Calculated properties

crystal & space group & system & measured & method & remark & net moment [μB/atom] \\
\hline
TaVO4 & F222, #22 & - & - & HISS & not the ground state & 0.00 \\
Sn2ZnMnO6 & R3, #146 & - & - & r2SCAN & - & 0.50 \\
MnCu2SiSe4 & I-42m, #121 & (001) in-plane biaxial strain of -0.8% & - & M06-SX & - & 0.62 \\
RuCo2Ag & P3m1 & at 3 GPa & - & LAK & - & 1.25 \\
CaGd2InS & P4/mmm & - & - & MS0 & not the ground state & 2.99 \\
AlNiCo2 & P4/mmm, #123 & under uniaxial strain of -1% in the [110] direction & - & r2SCAN & - & 0.78 \\
CeNaSe2 & R-3m, #166 & - & - & r2SCAN & - & 0.25 \\
AlCdCrF6 & P312, #149 & - & - & DD-RSH-CAM & - & 0.33 \\
Fe3N2 & I4/mmm, #139 & - & - & SCAN & not the ground state & 0.00 \\
barium cuprate & Cmcm, #63 & - & - & r2SCAN & - & 0.25 \\
Pb3CrSeTe3 & R3m, #160 & - & - & PBEsol+SOC & - & 0.49 \\
Zn3MnBa4Ge4 & I-42m, #121 & - & - & MS2 & - & 0.38 \\
AlFe2 & I4/mcm, #140 & - & - & WC & - & 1.44 \\
VCa2O3 & Immm, #71 & under uniaxial strain of -1.6% in the [010] direction & - & PBEsol & - & 0.00 \\
CrTe2 & Pa-3 & - & CrTe2 (P-3m1): saturation moment per atom = 0.7 μB (magnetisation) & r2SCAN & - & 0.99 \\
Cu4FeS4 & I-42m, #121 & +3% [001] uniaxial strain, lateral dimensions fixed & - & HISS & - & 0.44 \\